{"compound": "MgBe3O4", "space_group": "P3m1", "method": "HSE06@PBE", "theoretical smallest direct gap [eV]": 6.445}
{"compound": "corundum-type V2O3", "system": "neutral O monovacancy, 40-atom host supercell", "method": "r2SCAN meta-GGA", "density of states within about 0.4 eV of the Fermi level [states/eV per atom]": 0.583, "net spin moment of the cell [μB]": 0.002, "largest spin moment on one atom [μB]": 1.360}
{"compound": "sodium lithium niobium oxide (Na3LiNb4O12)", "space_group": "R3", "method": "rSCAN", "mean electron effective mass [electron masses]": 1.06}
{"compound": "lanthanum palladium germanide (LaPd2Ge2)", "space_group": "I4/mmm", "system": "(100) surface plane, film 8.7 angstroms in thickness", "method": "DFT (PBE)", "work function [eV]": 3.9}
{"compound": "ordered Zr0.5Ti0.5O2", "space_group": "Pmma", "method": "DFT (PBEsol)", "lattice constant a [Å]": 3.893, "lattice constant b [Å]": 3.879, "lattice constant c [Å]": 10.15}
{"compound": "θ-TaN", "system": "(11-20) surface plane, film 4.4 angstroms in thickness", "method": "r2SCAN meta-GGA", "density of states within about 0.2 eV of the Fermi level [states/eV per atom]": 0.933}
{"compound": "Ga5AlP3As3", "space_group": "P1", "method": "DFT (PBEsol)", "lattice constant a [Å]": 3.929, "lattice constant b [Å]": 7.862, "lattice constant c [Å]": 8.765}
{"compound": "beryllium magnesium oxide (BeMgO2)", "space_group": "P3m1", "system": "(11-20) surface plane, film 4.5 angstroms in thickness", "method": "DFT (PBE)", "electron affinity [eV]": 2.2}
{"compound": "molybdenum oxide (MoO2)", "system": "(100)-oriented slab, with a thickness of about 9 Å", "method": "PW91", "net magnetic moment [μB per atom]": 0.5}
{"compound": "MoSTe", "space_group": "P6_3mc", "system": "2D sheet, 5-layer stack", "method": "PBE+D3(BJ)", "mean distance to the nearest neighbour [Å]": 2.516, "height between the outermost atoms [Å]": 29.04, "mean spacing of the layers [Å]": 6.413}
{"compound": "SnCSi14", "space_group": "P-42m", "system": "neutral Si vacancy (site 5 of 5), 32-atom cell, from the pure elements", "method": "DFT (PBE)", "remark": "doubtful: it includes the strain energy of another functional's geometry", "formation energy [eV]": 1.4}
{"compound": "RuNi intermetallic", "space_group": "R-3m", "system": "-0.8% biaxial strain in the (0001) plane ({111} of the parent cubic lattice)", "method": "DFT (PBEsol)", "density of states within about 0.4 eV of the Fermi level [states/eV per atom]": 1.353}
{"compound": "yttrium scandium tantalum oxide (YScTa2O8)", "space_group": "P2", "method": "MACE-MPA-0+D3(BJ) (machine-learned potential)", "bulk modulus [GPa]": 133}
{"compound": "NiPd3 intermetallic", "space_group": "Pm-3m", "method": "DFT (PBE)", "net magnetic moment [μB per atom]": 0.3}
{"compound": "orthorhombic PdSi", "system": "(010) surface plane, film 5.2 angstroms in thickness", "method": "DFT (PBEsol)", "work function [eV]": 4.6}
{"compound": "orthorhombic tridymite (SiO2)", "space_group": "C222_1", "system": "(110) surface plane, film 13.2 angstroms in thickness", "experiment": "SiO2 (amorphous): electron affinity 0.9 eV (298 K)", "method": "r2SCAN meta-GGA", "electron affinity [eV]": 4.2}
{"compound": "BaSrHfTiO6", "space_group": "Pmmm", "method": "DFT (PBE)", "formation energy [eV per atom]": -3.3}
{"compound": "WSnTe3Se", "space_group": "C2/m", "method": "r2SCAN meta-GGA", "formation energy [eV per atom]": -0.1}
{"compound": "Ba4Hf2ZrPbO12", "space_group": "I4/mmm", "method": "SevenNet-l3i5+D3(BJ) (machine-learned potential)", "volume [Å³ per atom]": 15}
{"compound": "tin silicide (SnSi5)", "space_group": "P3m1", "method": "PBE0", "remark": "doubtful", "theoretical widest gap near the Fermi level [eV]": 1.306, "theoretical gap between filled and empty levels [eV]": 1.306}
{"compound": "ZnSe2O5", "space_group": "Pbcn", "experiment": "formation enthalpy -888.3 kJ/mol (single crystal, 298.15 K, solution calorimetry)", "method": "DFT (PBEsol)", "formation energy [eV per atom]": -1.0}
{"compound": "magnesium oxide (MgO)", "space_group": "Pm-3n", "experiment": "MgO (Fm-3m): volume 9.34 Å³/atom (diffraction)", "method": "SevenNet-l3i5 (machine-learned potential)", "volume [Å³ per atom]": 15}
{"compound": "Sb2Se2Te", "space_group": "R-3m", "system": "2D sheet, 3-layer stack", "method": "DFT-LDA", "electron affinity [eV]": 5.0}
{"compound": "LaSi2NbO8", "space_group": "I-4m2", "method": "DFT (PBEsol)", "lattice constant a [Å]": 6.874, "lattice constant c [Å]": 5.986, "density [g/cm³]": 4.883, "mean distance to the nearest neighbour [Å]": 1.745, "shortest distance between two atoms [Å]": 1.634}
{"compound": "Zr3RhCu2 intermetallic", "space_group": "Cmmm", "system": "(100) surface plane, film 6.8 angstroms in thickness", "method": "DFT (PBE)", "theoretical band gap [eV]": 0.0}
{"compound": "Al3N2P", "space_group": "Imm2", "system": "neutral N vacancy, 30-atom cell, from the pure elements", "method": "PET-OMat-S (machine-learned potential)", "formation energy [eV]": 4.3}
{"compound": "KAg2SbTe4", "space_group": "I-42m", "system": "(100) surface plane, film 11.0 angstroms in thickness", "method": "RPBE", "remark": "doubtful: it includes the strain energy of another functional's geometry", "surface energy [J/m²]": 0.1}
{"compound": "Na2LiN3O6", "space_group": "Imm2", "method": "PBE+D3(BJ)", "remark": "doubtful", "hole mass (harmonic mean over directions) [m_e]": 4.193}
{"compound": "MoFeAl6", "space_group": "C2/m", "system": "(010) surface, 3.6 Å film", "method": "DFT (PBEsol)", "remark": "doubtful", "mean distance to the nearest neighbour [Å]": 2.463, "distance between the film's outermost nuclei [Å]": 3.336, "shortest distance between two atoms [Å]": 2.322}
{"compound": "SbSeI", "space_group": "Pnma", "experiment": "volume 31.15 Å³/atom (diffraction)", "method": "PET-OMat-S+D3(BJ) (machine-learned potential)", "volume [Å³ per atom]": 31}
{"compound": "TaPtSe4", "space_group": "P-3m1", "system": "P substituting for Se (next to 3 Pt), 1 in 16", "method": "r2SCAN meta-GGA", "density of states within about 0.4 eV of the Fermi level [states/eV per atom]": 0.411}
{"compound": "GeSnO4", "space_group": "Cmmm", "system": "(010) surface, 10.0 Å film", "method": "HSE06@PBE", "ionization potential [eV]": 8.5}